DFT results

Task: estimate the r2SCAN meta-GGA result for RaGaO$_6$I (space group P312, trigonal).
Answer: computed E$_g$^dir 3.191 eV

Q: What does LDA (VWN)+SOC give for SrAl$_2$C$_2$ (space group P$\bar{3}$m1, trigonal)?
A: The computed E$_g$^dir is 1.288 eV.

Q: What does DFT-LDA give for Sc$_4$In$_3$N$_7$ (space group Immm, orthorhombic)?
A: The computed E$_g$^dir is 1.289 eV.

Q: What does DD-RSH-CAM give for ZrSe$_2$ (space group R$\bar{3}$m, rhombohedral)?
A: The computed E$_g$^dir is 1.847 eV.
As measured, ZrSe2 (P-3m1) has a smallest direct gap of 1.61 eV.

Task: estimate the PBEsol0 result for MgCdZn$_3$Se$_5$ (space group Imm2, orthorhombic).
Answer: computed E$_g$^dir 2.844 eV

Q: What does DFT-LDA give for Cs$_3$SO$_4$F (space group P$\bar{4}$3m, cubic)?
A: The computed E$_g$^dir is 4.669 eV.

Q: What does r2SCAN meta-GGA give for chalcopyrite CdSiP$_2$ (-1% biaxial strain in the (100) plane)?
A: The computed E$_g$^dir is 1.531 eV.
Experiment gives unstrained CdSiP2 (chalcopyrite, I-42d) a smallest direct gap of 2.75 eV (300 K, A, B, C transitions unresolved, electroreflectance).

Q: What does r2SCANh give for LiScAuGa (space group F$\bar{4}$3m, cubic)?
A: The computed E$_g$^dir is 1.670 eV.